Computed values

At the HSEsol level, trigonal HgMgSe2 (mercury magnesium selenide) in P3m1 shows a calculated band gap of 1.05 eV.
At the SevenNet-0 (machine-learned potential) level, rhombohedral CuAuO2 (copper gold oxide) in R-3m shows a volume of 14.0 Å³/atom.
At the PBEsol level, tetragonal Zr5SiN8 in I-4 shows a calculated smallest direct gap of 1.589 eV.
According to LAK, L10 MnPt (10 GPa, Cmmm starting geometry) has a net magnetic moment of 2.20 μB/atom.
According to rSCAN, orthorhombic Ti2Ta2CN3 in Pmm2 (keeping the Hf2Ti2CN3 lattice) has a density of states within about 0.2 eV of the Fermi level of 0.419 states/eV per atom.
According to LDA, cubic GeSi7 in P-43m ((001) biaxial strain, ε = -3.6%) has a volume of 19.2 Å³/atom.
According to r²SCANh, 3C-SiC has a calculated smallest direct gap of 5.751 eV. As measured, it has a smallest direct gap of 6.0 eV (3C, 298 K).
At the PBE0 level, InAlN2 in R3m shows a calculated band gap of 2.17 eV. As measured, Al0.5In0.5N (alloy, wurtzite, P63mc) has an optical gap of 2.56 eV (film, sputtered on sapphire, degenerate n-type 10^20-10^21 cm-3, Burstein-Moss shifted).
At the PBEsol level, orthorhombic Sc2InAlN4 (scandium indium aluminum nitride) in Pmmm (P = 5 GPa) shows a mean electron effective mass of 0.26 m_e.
According to r²SCAN, Sn4ZnS5 in I4/mmm has a volume of 24.8 Å³/atom.
At the MACE-MPA-0 (machine-learned potential) level, cubic W2MnSi (tungsten manganese silicide) in Fm-3m (remark: not the ground state) shows a formation energy of 0.09 eV/atom.
At the PBE level, hexagonal BP in P63/mmc shows a volume of 10.3 Å³/atom. Experimentally, BP (F-43m) has a volume of 11.68 Å³/atom (diffraction).
According to LDA, orthorhombic ZrHf2CN2 in Imm2 (+2% (001) biaxial strain, out-of-plane dimension fixed) has a density of states within about 0.2 eV of the Fermi level of 0.270 states/eV per atom, an energy relative to the unstrained cell of 18.93 meV/atom and a mean in-plane stress, positive in tension of 12.65 GPa.
At the PBEsol level, orthorhombic B2AlAs3 in Imm2 shows a density of 4.612 g/cm³, a mean distance to the nearest neighbour of 2.138 Å, a lattice constant a of 3.548 Å, a lattice constant b of 10.77 Å, a lattice constant c of 5.153 Å and a mean distance from the As site to its first shell of neighbours of 2.109 Å.
According to PBE, α-quartz GeO2 in P3121 has a volume of 14.4 Å³/atom. When it is measured, the volume is 13.53 Å³/atom (diffraction).
At the PET-OMAD-S (machine-learned potential) level, HgTe in P3221 shows a volume of 29.9 Å³/atom. As measured, HgTe (F-43m) has a volume of 34.01 Å³/atom (diffraction).
According to PBE, TiNbVN3 in P3m1 (+1.6% biaxial strain in the (11-20) plane) has a density of states within about 0.2 eV of the Fermi level of 0.485 states/eV per atom, an energy relative to the unstrained cell of 10.49 meV/atom and a mean in-plane stress, positive in tension of 10.56 GPa.
At the PBE level, L12 GaFe3 shows a density of states within about 0.2 eV of the Fermi level of 0.461 states/eV per atom, a mean Fermi velocity of 2.822 10⁵ m/s, a spin polarisation near the Fermi level of -39.59 %, a shear modulus (Hill average) of 58.27 GPa, a Young's modulus (Hill average) of 156.9 GPa and an elastic constant C11 of 194.9 GPa.
According to r²SCAN, cubic NbKO3 ((110) biaxial strain, ε = -0.75%) has a calculated band gap of 1.88 eV.
At the LAK level, WMo4 in R-3m (remark: doubtful: it includes the strain energy of another functional's geometry) shows a formation energy of 0.46 eV/atom.
According to PBEsol, LiAlTe2 in R3m has a lattice constant a of 4.331 Å, a lattice constant c of 21.63 Å, a density of 4.099 g/cm³ and a mean distance to the nearest neighbour of 2.584 Å.
At the PBEsol level, trigonal GeSi5C6 in P3m1 shows a density of 3.722 g/cm³, a mean distance to the nearest neighbour of 1.893 Å, a lattice constant a of 3.105 Å, a lattice constant c of 15.24 Å and a mean distance from the Ge site to its 4 nearest neighbours of 1.940 Å.
At the PBE+D3(BJ) level, trigonal MoReS4 (molybdenum rhenium sulfide) in P-3m1 (P = 6 GPa) shows a lattice constant a of 3.079 Å, a lattice constant c of 22.88 Å, a density of 7.257 g/cm³, a mean distance to the nearest neighbour of 2.380 Å, a shortest distance from Re to its first shell of neighbours of 2.373 Å and a longest distance from Re to its first shell of neighbours of 2.399 Å.
According to PBE, MgBeSe2 in P63mc has a volume of 22.0 Å³/atom.
At the optB88-vdW level, B1 NbC ((001) biaxial strain, ε = +1.6%) shows a volume of 11.7 Å³/atom. In experiments on unstrained NbC (Fm-3m), the volume is 11.16 Å³/atom (diffraction).
At the LDA level, cubic BiCa6SbN2 in Fm-3m (remark: doubtful: the gap is so narrow that the bands may be inverted) shows a mean electron effective mass of 0.09 m_e.
According to RPBE, rhombohedral LiOsO3 (lithium osmium oxide) in R-3c (+3% (0001) biaxial strain, out-of-plane dimension fixed) has a density of states within about 0.2 eV of the Fermi level of 0.581 states/eV per atom.
At the PET-MAD-S 1.6+D3(BJ) (machine-learned potential) level, monoclinic ZnSr2TeO6 in C2/m (+1.5% (001) biaxial strain, out-of-plane dimension fixed) shows an energy relative to the unstrained cell of 5.557 meV/atom and a mean in-plane stress, positive in tension of 4.585 GPa.
At the PBE0@PBE level, rhombohedral GaAlN2 (gallium aluminum nitride) in R3m (+1.5% strain applied along the [11-20] axis) shows a calculated smallest direct gap of 4.559 eV.
At the Stillinger-Weber (force field) level, rhombohedral Hg4SeTe3 in R3m ((0001) biaxial strain, ε = -1.5%) shows an energy relative to the unstrained cell of 3.313 meV/atom and a mean in-plane stress, positive in tension of -1.108 GPa.
At the GW (G0W0@PBE) level, cubic InP in F-43m ((001) biaxial strain, ε = -3%) shows a calculated smallest direct gap of 0.989 eV. As measured, unstrained InP (zinc blende, F-43m) has a band gap of 1.34 eV (300 K).
At the PBE level, CuPt-ordered Ga2PAs in R3m (+1% uniaxial strain along [11-20]) shows an energy relative to the unstrained cell of 0.731 meV/atom and a uniaxial stress, positive in tension of 1.139 GPa.